YSc2N (R-3m, No. 166), (11-20) facet, 8.1 Å thick film
functional: LDA
remark: doubtful: it includes the strain energy of another functional's geometry
surface energy: 1.7 J/m²

Sn3TeO4Br2 (Amm2)
functional: MS2
mean electron effective mass: 0.32 electron masses

La2Ag3GaAl4 (P-4m2, No. 115), germanium-on-gallium substitution (GeGa), site fraction 1/4
functional: r²SCAN
lattice constant a: 4.416 Å
lattice constant c: 10.82 Å
mean distance from the doped site to its 4 nearest neighbours: 2.645 Å
change in volume per atom: -0.067 %

Sc2N (R-3m), (11-20) surface, 9.6 Å film
functional: LDA
remark: doubtful: it includes the strain energy of another functional's geometry
surface energy: 1.9 J/m²

Ti5Se4 (I4/m, No. 87), (001) facet, 6.9 Å thick film
functional: r²SCAN
density of states within about 0.2 eV of the Fermi level: 1.036 states/eV per atom

ZrTi2Pt9 (P4/mmm, No. 123)
functional: LAK
remark: doubtful: the average over energy may be far from the value at the Fermi level itself, and can even change the other way
density of states within about 0.4 eV of the Fermi level: 0.491 states/eV per atom

LaYPd2 (P4/mmm, No. 123), platinum-on-palladium substitution (PtPd), site fraction 1/16
functional: r²SCAN
substitution energy: -0.8 eV

AcTlSe2 (R-3m, No. 166)
functional: GGA-PBEsol
hole mass (harmonic mean over directions): 0.294 m_e
shear modulus (Hill average): 18.94 GPa
Young's modulus (Hill average): 48.69 GPa
elastic constant C11: 67.81 GPa
elastic constant C12: 23.47 GPa

niobium hemicarbide (Nb2C) (Pnma, No. 62), boron-on-carbon substitution (BC), site fraction 1/8
functional: r2SCAN+D3(BJ)-ATM
density of states within about 0.4 eV of the Fermi level: 0.510 states/eV per atom

CsAgBr2 (P4/nmm, No. 129), (100) facet, 10.4 Å thick film
functional: GGA-PBEsol
computed band gap: 2.1 eV

Ga2AlN3 (P-4m2, No. 115), neutral missing nitrogen atom (VN) (site 1 of 3), 48 atoms/cell
functional: HSE
remark: doubtful
computed widest gap near the Fermi level: 2.092 eV
net spin moment of the cell: 1 μB
experimental value: Ga2AlN3 (alloy, P63mc): band gap 4.09 eV (film, photoluminescence peak)

Au2Al, slab model of the (110) surface, around 10 angstroms thick, outermost gold swapped out for silver
functional: r²SCAN
density of states within about 0.2 eV of the Fermi level: 0.259 states/eV per atom

gold (Au) (Im-3m, No. 229), (311) facet, 9.3 Å thick film
functional: HSE
remark: doubtful
density of states within about 0.2 eV of the Fermi level: 0.219 states/eV per atom

Cd2Hg2SSe3 (Pm, No. 6), tellurium-on-selenium substitution (TeSe) (site 1 of 3), site fraction 1/12
functional: HSE
remark: doubtful: it includes the strain energy of another functional's geometry
substitution energy: 0.3 eV

LaScNi2Ga2 (P-3m1, No. 164), (10-10) facet, 3.7 Å thick film
functional: r²SCAN
density of states within about 0.2 eV of the Fermi level: 0.866 states/eV per atom

CuNi2GeO6 (R3, No. 146)
functional: r²SCAN
density of states within about 0.4 eV of the Fermi level: 0.307 states/eV per atom
spin polarisation near the Fermi level: -96.10 %
largest spin moment on one atom: 1.614 μB

HfCoAl (P31m, No. 157), neutral hafnium on the aluminum site (HfAl), relative to the pure elements, supercell of 27 atoms
functional: MS-PBEl
remark: doubtful: it includes the strain energy of another functional's geometry
formation energy: 1.1 eV

SrMgAgSn2 (I-4m2, No. 119), (100) facet, 6.9 Å thick film
functional: GGA-PBEsol
density of states within about 0.2 eV of the Fermi level: 0.474 states/eV per atom

VNiGe (Pnma, No. 62), (110) facet, 4.6 Å thick film
functional: r2SCAN+rVV10
work function: 4.7 eV

AgCoF4 (Cmmm, No. 65), (010) facet, 3.6 Å thick film
functional: PBEsol+U
remark: not the ground state
surface energy: 0.3 J/m²

wurtzite-stannite Cu2ZnGeS4 (Pmn21), Ga substituting for Zn, 12.5% Ga
functional: HSE
computed widest gap near the Fermi level: 1.485 eV
computed gap between filled and empty levels: 0.000 eV
experimental value: undoped Cu2ZnGeS4 (Pmn21): band gap 2.02 eV (300 K, polarized absorption)

LiCaSn (P-6m2), (11-20) surface, 4.9 Å film
functional: HSE
remark: doubtful: it includes the strain energy of another functional's geometry
surface energy: 0.7 J/m²

MgGa (P-6m2, No. 187), (11-20) facet, 4.7 Å thick film
functional: HSE
remark: doubtful: it includes the strain energy of another functional's geometry
surface energy: 0.7 J/m²

barium yttrium oxide (BaY2O4) (Fd-3m, No. 227), neutral missing barium atom (VBa), 28 atoms/cell
functional: PBEsol+SOC
net spin moment of the cell: 1.996 μB
largest spin moment on one atom: 0.360 μB
largest orbital moment on one atom, in size: 0.009 μB

Ba2In (Pnma), (100) surface, 15.7 Å film
functional: r²SCAN
mean distance to the nearest neighbour: 3.614 Å
distance between the film's outermost nuclei: 15.66 Å
shortest distance between two atoms: 3.540 Å

Ta2Co2Al (P4/mbm, No. 127), (100) facet, 6.8 Å thick film
functional: GGA-PBEsol
surface energy: 2.9 J/m²

MgPb2SnSe4 (P-1), neutral Se vacancy (next to 1 Mg, 3 Pb and 2 Sn), 32-atom cell, from the pure elements
functional: GGA-PBEsol
formation energy: 2.3 eV

ZrSSe (Pmn2_1, No. 31), 2D slab, thickness of 2 layers
functional: rVV10
cleavage energy: 0.4 J/m²

Y5Sc3As8 (R-3m, No. 166), neutral yttrium on the scandium site (YSc), relative to the pure elements, supercell of 32 atoms
functional: r²SCAN
formation energy: -0.5 eV

Ba2NiCu (R3m, No. 160), (11-20) facet, 8.6 Å thick film
functional: LDA
remark: doubtful: it includes the strain energy of another functional's geometry
surface energy: 0.9 J/m²

InNiO3 (Pnma, No. 62), (001) facet, 10.2 Å thick film
functional: HSE
largest spin moment on one atom: 1.022 μB

Ti2Pt, (100) film, about 8 Å thick
functional: HSE
computed band gap: 0.0 eV